Calculated properties

At the BEEF-vdW level, Heusler SnTiRu₂ shows an atomic volume of 15.7 Å³/atom.
At the HLE17 level, the lead copper oxide PbCu₂O₂ [C2/c, monoclinic] (single point on the r2SCAN geometry) shows a calculated energy gap of 1.25 eV. In the lab, it shows a band gap of 1.7 eV (powder, optical measurement).